First-principles data

Task: estimate the r2SCAN result for Hf3Ta2Ge3C in C2/m.
Answer: density ρ 12.94 g/cm3, decomposition energy (negative if stable) 62 meV per atom, energy of cohesion 6.78 eV atom⁻¹ and density of states at the Fermi level 0.22 per eV per atom

As measured, SbAs (allemontite, R-3m) has a density of 6.15 g/cm³.
Task: estimate the r2SCAN result for rhombohedral SbAs in No. 160.
Answer: density ρ 6.11 g/cm3, energy of cohesion 2.71 eV atom⁻¹ and density of states at the Fermi level 0.10 per eV per atom

Task: estimate the r2SCAN+D4 result for triclinic (PBrCl2)(PBr2Cl) in No. 1.
Answer: density ρ 2.73 g/cm3

Q: What does r2SCAN+rVV10 give for Ta4W4NiSe in P4/nmm?
A: The density ρ is 15.95 g/cm3, the decomposition energy (negative if stable) is 54 meV per atom, the energy of cohesion is 7.68 eV atom⁻¹ and the density of states at the Fermi level is 0.38 per eV per atom.

Q: What does HSE06 give for rhombohedral BiFeO3?
A: The computed minimum vertical gap between the valence and conduction bands is 3.43 eV.

Task: estimate the r2SCAN+rVV10 result for rhombohedral Li2HgSc2Te5 in No. 160.
Answer: density ρ 5.29 g/cm3 and energy of cohesion 3.57 eV atom⁻¹

In experiments on CaTe (Fm-3m), the volume is 31.93 Å³/atom (diffraction).
Q: What does r2SCAN give for rock salt CaTe?
A: The average volume per atom is 32 Å^3/atom.

Q: What does r2SCAN+U+rVV10 give for MnNbF6 in P-1?
A: The formation enthalpy is -3.1 eV atom⁻¹.

Q: What does PBE give for tetragonal CsLiS in No. 129?
A: The average volume per atom is 27 Å^3/atom.

Task: estimate the r2SCAN with spin-orbit coupling result for rhombohedral Tl3AsS3 in No. 160.
Answer: VB-edge spin splitting Δv from r2SCAN 0.000 meV, valence-band-edge Rashba constant calculated with r²SCAN 0.03 eV Å, conduction-band-edge spin splitting calculated with r²SCAN 5 meV, CBM Rashba splitting parameter calculated with r²SCAN 0.21 eV Å and fraction of the CBM spin texture along a single axis (r2SCAN) 50 %

Q: What does r2SCAN+rVV10 give for Ba(PF6)2 in Pa-3?
A: The formation enthalpy is -3.2 eV atom⁻¹.

Task: estimate the r2SCAN result for EuTaO4 in I41/a.
Answer: average volume per atom 13 Å^3/atom

Task: estimate the r2SCAN result for cubic RbF2 in No. 205 (remark: the magnetic order is undecided).
Answer: maximum local moment m_max 0.48 μB, magnetic polarization J 0.17 T and lowest energy among non-FM spin configurations, referenced to FM 0.0 meV per magnetic atom

Q: What does PBE give for NiMn2O6 in P-31m?
A: The magnetic moment is 0.0 μB per atom.

Q: What does r2SCAN+U give for tetragonal AlMoO4 in No. 113?
A: The formation enthalpy is -2.5 eV atom⁻¹.

Q: What does r2SCAN give for orthorhombic Sc2Pt2Sn in No. 71?
A: The magnetic moment is 0.0 μB per atom.

Q: What does r2SCAN give for orthorhombic Na2Li2PbO4 in No. 63?
A: The magnetic moment is 0.0 μB per atom.

Q: What does r2SCAN give for monoclinic Eu5Nb4O16(AsO4) in No. 15?
A: The formation enthalpy is -3.0 eV atom⁻¹.

Experiment gives CuCr2Se4 (Fd-3m) a density of 5.818 g/cm³ (spinel, ceramic, X-ray density).
Task: estimate the PBE result for CuCr2Se4 in Fd-3m.
Answer: density ρ 5.71 g/cm3, decomposition energy (negative if stable) -35 meV per atom, energy of cohesion 3.66 eV atom⁻¹ and density of states at the Fermi level 0.29 per eV per atom

Task: estimate the PBE result for Ta3OsCu2Si3 in Amm2.
Answer: computed E_gap 0.0 eV

Task: estimate the spin-polarised G0W0@r2SCAN (with PBE+U's spin-orbit coupling added) result for tetragonal CrAsO4 in No. 109 (start: r²SCAN).
Answer: spin–orbit-corrected G₀W₀(r²SCAN) bandgap 1.47 eV, conduction band edge spin splitting (r2SCAN+G0W0 with SOC) 0.00 eV and r2SCAN+G0W0+SOC separation between the conduction band edge and the lowest unoccupied d state 1.45 eV

Task: estimate the r2SCAN result for CaCr2Se4 in Fd-3m.
Answer: decomposition energy (negative if stable) 124 meV per atom

Task: estimate the r2SCAN+rVV10 result for tetragonal InGaS2 in No. 140.
Answer: formation enthalpy -0.6 eV atom⁻¹

Q: What does r2SCAN+rVV10 give for BaNi2GeP in Pnma?
A: The computed E_gap is 0.0 eV.

Q: What does HSE06 give for Lu2HfO4F2 in P-3m1?
A: The computed E_gap is 6.4 eV.

Task: estimate the r2SCAN+U result for Li3Co5O10 in C2/m.
Answer: formation enthalpy -1.4 eV atom⁻¹

Task: estimate the r2SCAN result for tetragonal ScCuAg in No. 129.
Answer: formation enthalpy -0.2 eV atom⁻¹

Task: estimate the r2SCAN result for triclinic Ba3Pt3F16 in No. 2.
Answer: formation enthalpy -2.7 eV atom⁻¹

Task: estimate the vdW-DF3-opt2 result for Janus PtSeS.
Answer: magnetic moment 0.0 μB per atom

Q: What does r2SCAN give for triclinic AgPbF6 in No. 2?
A: The average volume per atom is 15 Å^3/atom.

Q: What does PBEsol give for Ca2MgCu3 in P63/mmc?
A: The computed E_gap is 0.0 eV.

Q: What does HSE06 give for hexagonal KBaBi in No. 189?
A: The computed minimum vertical gap between the valence and conduction bands is 0.78 eV.